Simulation summary

| Crystal | Space group | Case | Functional | Remark | Calculated band gap Eg [eV] | experiment |
|---|---|---|---|---|---|---|
| ordered MoSe1.5Te0.5 | Imm2, no. 44 | under biaxial strain of +1.5% in the (010) plane | r2SCAN+rVV10 | - | 0.58 | MoSe1.5Te0.5 (alloy, P63/mmc): optical gap 1.42 eV (1 layer, photoluminescence peak) |
| ordered AlP0.5As0.5 | P-4m2, no. 115 | - | PBEsol0 | - | 2.60 | - |
| ordered GeS0.5Te0.5 | Cm, no. 8 | under biaxial strain of -0.75% in the (100) plane | PBE0@PBE | - | 1.20 | - |
| Ru3Ir2Co | P-3m1, no. 164 | - | GGA-PBEsol | - | 0.00 | - |
| Ti3Ta3Ru4Cu2 | P-3m1, no. 164 | - | r²SCAN | - | 0.00 | - |
| rutile HfO2 | - | - | WC | - | 3.94 | HfO2 (P21/c): band gap 5.9 eV |
| ordered In0.2Al0.8P | R3m, no. 160 | -0.5% [0001] uniaxial strain | GGA-PBEsol | - | 1.01 | - |
| Ti3Nb2Al3 | P63/mcm, no. 193 | under biaxial strain of +0.75% in the (10-10) plane | vdW-DF-C09 | - | 0.00 | - |
| β-GaSe | - | under biaxial strain of -1.5% in the (0001) plane | DFT-LDA | - | 0.94 | unstrained GaSe (P63/mmc): band gap 2.0 eV |
| LaSc2AlN4 | P2/m, no. 10 | - | r2SCAN0 | - | 2.28 | - |
| Zn6WTeN8 | Pm, no. 6 | +1.2% [001] uniaxial strain | HSE06@PBE | - | 2.50 | - |
| MgZn2S3 | P3m1 | - | HSE06@PBE | - | 3.51 | - |
| LaYAl2O6 | R32 | - | SCAN | - | 5.14 | - |
| CdZnGa4O8 | F-43m, no. 216 | external pressure of 20 GPa | GLLB-SC | - | 4.57 | - |
| Bi2Te | P-3m1 | - | vdW-DF-cx | - | 0.00 | - |
| cubic perovskite BaZrO3 | - | P4mm symmetry prior to optimization | GW (G₀W₀@PBE) | - | 4.52 | band gap 4.97 eV (powder, 295 K, diffuse reflectance) |
| MnFe3 | P2/m, no. 10 | - | GGA-PBE | - | 0.00 | - |
| Sc2SeTe2 | - | two-dimensional (2D) nanosheet, uniaxial strain εyy = +2%, y in-plane and ⊥ shortest lattice vector | optB88-vdW | - | 0.77 | - |
| BiScO3 | R-3c | - | HSE | - | 2.96 | - |
| ordered GeS0.5Se0.5 | Pmc21, no. 26 | - | HSE06@PBE | - | 1.37 | GeS0.5Se0.5 (alloy, Pnma): band gap 1.38 eV (polarised absorption and photoreflectance) |
| ordered Hg0.5Zn0.5Se | C2/m, no. 12 | cell parameters taken from HgZnTe2 | HSE | - | 0.56 | - |
| W3MoSe6Te2 | P-6m2, no. 187 | - | optB88-vdW | doubtful: the gap is so narrow that the bands may be crossed or inverted | 0.10 | - |
| PbCu2 | I4/mmm, no. 139 | cell parameters taken from MgCu2 | GGA-PBE | - | 0.00 | - |
| beta-tin Si | I41/amd, no. 141 | under biaxial strain of +1% in the (001) plane | GFN1-xTB (tight binding) | - | 0.00 | unstrained Si (diamond, Fd-3m): band gap 1.17 eV |
| trigonal Ge2Sb2Te5 | - | external pressure of 1.5 GPa | PBE0 | - | 0.91 | Ge2Sb2Te5 (hexagonal, P-3m1) at ambient pressure: optical gap 0.5 eV |
| ordered Si0.5Ge0.5 | Cm, no. 8 | +1.5% [100] uniaxial strain | GFN1-xTB (tight binding) | doubtful: the gap is so narrow that the bands may be crossed or inverted | 0.11 | Si0.5Ge0.5 (alloy, amorphous): optical gap 1.45 eV (film, hydrogenated a-Si,Ge:H, about 50 at.% Ge, glow discharge, Tauc plot) |
| Hf3CN2 | Immm, no. 71 | - | rev-vdW-DF2 | - | 0.00 | - |
| ZnH2O2 | - | sheet | GGA-PBEsol | - | 2.21 | - |
| InGaAl2N4 | P3m1, no. 156 | under biaxial strain of +1% in the (11-20) plane | HSE06@PBE | - | 1.94 | - |
| InNO4 | P3121, no. 152 | - | GGA-PBEsol | - | 1.66 | - |
| HfZr2MoO8 | P-4m2, no. 115 | - | GGA-PBE | - | 0.44 | - |
| In4NPAs2 | Pm, no. 6 | -1.2% [010] uniaxial strain | GGA-PBE | - | 0.00 | - |